* beta-quartz O2Si, under uniaxial strain of +1% in the [0001] direction, other dimensions fixed: vdW-DF2 theoretical smallest direct gap 5.618 eV [measured: unstrained O2Si (P42/mnm): optical gap = 8.75 eV (single crystal, 290 K, optical absorption threshold)]
* MoAl5 (space group P6322): PET-OMAD-S (machine-learned potential) formation energy -0.2 eV per atom
* orthorhombic TaTi (space group Cmmm, No. 65), uniaxially strained by -2.4% along [100]: EAM (force field) (remark: without LO-TO splitting) highest zone-center phonon frequency 246 cm⁻¹
* hexagonal N2TaV (space group P-6, No. 174): PET-OMAD-S (machine-learned potential) lowest optical phonon at the zone centre (negative if imaginary) 167.6 cm⁻¹